1. BiSbSeTe2 in P2/m, two-dimensional structure, 1 layer thick: DFT-r2SCAN E_vac − E_CBM 4.4 eV
2. HfSnSi2O8 in I-4m2: DFT-PBEsol E_f -2.8 eV per atom
3. carbon in R-3m, two-dimensional structure, 2L: DFT (LDA) (remark: doubtful) work function Φ 4.5 eV [observed: C (graphene, P63/mmc): work function = 4.5 eV (monolayer, UPS)]
4. Ge2Al2S5 in P-3m1, sheet, 1 layer: MS2 calculated Eg (direct) 1.242 eV
5. SnWO5 in Cm: DFT-PBEsol a-axis length 12.48 Å, b 7.152 Å, cell parameter along the c axis 7.154 Å, ρ 7.122 g/cc, average nearest-neighbor distance 1.920 Å, β (conventional cell) 123.0 °
6. TaNbN in P3m1, neutral N vacancy, 27-atom cell, from the pure elements: DFT-PBEsol formation energy 3.0 eV
7. Ga2AsSb in R3m, Se substituting for Sb (site 2 of 2), 1 in 8: DFT-r2SCAN D(E) averaged from about 0.4 eV below to about 0.4 eV above EF 0.100 states/eV per atom
8. (11-20)-oriented CoPtNi surface in P3m1, 6.6 Å thick layer: DFT-PBE D(E) averaged from about 0.2 eV below to about 0.2 eV above EF 1.189 states/eV per atom, spin polarization ratio near the Fermi energy -62.05 %, largest on-site spin moment 2.023 Bohr magnetons
9. Ta2O5 in Pmmn, (010) surface, 6.6 Å film: HSE06@PBE E_vac − E_CBM 3.1 eV [observed: Ta2O5 (phase not stated): electron affinity = 3.3 eV]
10. γ-triphosphorus pentanitride: HSE06@PBE calculated energy gap 4.1 eV [observed: P3N5 (amorphous): optical gap = 5.1 eV (film, approximate value)]
11. Al2InGaP4 in Pm: GFN1-xTB (tight binding) cell volume per atom 23 Å3/atom
12. (110)-oriented pyrite-type zinc diselenide surface, 8.8 Å thick layer: MACE-MPA-0+D3(BJ) (machine-learned potential) surface energy per unit area 0.6 J/m2
13. (010)-oriented nickel monosilicide surface in Pmmn, 14.6 Å thick layer: BLYP surface energy per unit area 1.0 J/m2
14. Be3CdO4 in Pm: PBEsol0 calculated largest eigenvalue gap in the neighborhood of the Fermi level 4.025 eV, calculated highest occupied to lowest unoccupied eigenvalue gap 4.025 eV
15. Li2ZnGe in F-43m, (110) surface, 4.3 Å film: PET-MAD-S 1.6 (machine-learned potential) surface energy per unit area 0.7 J/m2
16. Fe6Co4NiPt in C2/m: PET-OMat-S (machine-learned potential) bulk modulus B 170 GPa
17. MgZnSnGeO6 in R3, magnesium-site cadmium (CdMg), 1 out of 4: DFT-PBEsol a-axis length 5.173 Å, cell parameter along the c axis 14.01 Å, ⟨dNN⟩ (dopant site, 6-fold coordination) 2.261 Å, volumetric strain based on volume per atom 2.392 %
18. Hf3Si3N8 in R3, nitrogen-site germanium (GeN) (next to 2 Si), 1 out of 16: DFT (LDA) (remark: doubtful: it includes the strain energy of another functional's geometry) substitution energy E_sub 5.0 eV
19. 3R-tungsten disulfide, two-dimensional structure, 1 layer thick: optB88-vdW energy of cleavage 0.4 J/m2
20. In3Al3N4P2 in P3m1, neutral In-on-Al antisite (next to 3 N and 1 P), 36-atom cell, from the pure elements: DFT-PBE formation energy 0.9 eV
21. Ga3Al2P4As in Imm2: SevenNet-l3i5 (machine-learned potential) Voigt–Reuss–Hill shear modulus 38.89 GPa, polycrystalline Young's modulus (Hill) 99.52 GPa, Poisson's ratio (Voigt–Reuss–Hill average) 0.280, Vickers hardness (empirical model) 5.872 GPa, longitudinal wave velocity of the polycrystalline aggregate 5.937 km/s, vt (polycrystal) 3.284 km/s
22. (101)-oriented Zr2Fe surface in I4/mcm, 6.3 Å thick layer: DFT (LDA) D(E) averaged from about 0.2 eV below to about 0.2 eV above EF 1.343 states/eV per atom
23. Ga2InN3 in P3m1, indium-site magnesium (MgIn), 1 out of 4: DFT-r2SCAN (remark: doubtful: it includes the strain energy of another functional's geometry) substitution energy E_sub -0.6 eV
24. hafnium digermanide in Cmcm: DFT-PBE D(E) averaged from about 0.2 eV below to about 0.2 eV above EF 0.263 states/eV per atom